Formula; Symmetry; System; lab value; Method; Result
ruthenium monosilicide; P63/mmc; -; RuSi (phase not stated): formation enthalpy = -67 kJ/mol (298 K); PET-OMat-S (machine-learned potential); energy of formation -0.39 eV per atom
La3Ni4Si4; Immm; +1% biaxial strain in the (001) plane; -; DFT (r2SCAN); density of states within about 0.4 eV of the Fermi level 0.727 states/eV per atom
rock-salt ZnTe; Fm-3m; -; ZnTe (F-43m): volume = 28.22 Å³/atom (diffraction); PET-OMAD-S (machine-learned potential); volume 22.7 Å³ per atom
Ga4Br7; R-3m; -; -; DFT (PBEsol); theoretical band gap 1.80 eV
TiMoN2; P3m1; -; -; DFT (LDA); density of states within about 0.4 eV of the Fermi level 0.403 states/eV per atom
TaReSe3Te; P3m1; under 3 GPa pressure; -; PBE+D3(BJ); net moment 0.04 μB per atom
HgZn2S3; P3m1; +0.5% biaxial strain in the (0001) plane; -; DFT (r2SCAN); "hole mass (harmonic mean over directions) 0.449 m_e; energy relative to the unstrained cell 0.360 meV/atom; mean in-plane stress, positive in tension 0.614 GPa"
ZrTi2TaVN5; Imm2; -4.5% [001] uniaxial strain, lateral dimensions fixed; -; DFT (PBE); net moment 0.11 μB per atom
niobium dioxide; C2/m; under biaxial strain of +2.4% in the (100) plane; -; DFT (r2SCAN); strain normal to the (100) plane -2.412 %
h-BN; P63/mmc; +1.6% uniaxial strain along [11-20]; "unstrained BN (hexagonal (h-BN), P63/mmc): a = 2.504, c = 6.661 Å; unstrained BN (hexagonal, P63/mmc): density = 2.3 g/cm³ (theoretical full density)"; rev-vdW-DF2; "lattice constant c 6.553 Å; density 2.277 g/cm³; mean distance to the nearest neighbour 1.449 Å; shortest distance from N to its first shell of neighbours 1.449 Å; longest distance from N to its first shell of neighbours 1.463 Å; mean transverse strain -0.138 %"
cubic caesium antimonide; -; uniaxial strain ∥ [110]: -2%; -; PET-OMat-S (machine-learned potential); "energy relative to the unstrained cell -0.047 meV/atom; uniaxial stress, positive in tension -0.066 GPa"
Na2MnZnP2; P-4m2; -; -; DFT (PBE); "density 3.382 g/cm³; mean distance to the nearest neighbour 2.645 Å; lattice constant a 4.034 Å; lattice constant c 6.886 Å; mean distance from the P site to its 4 nearest neighbours 2.470 Å"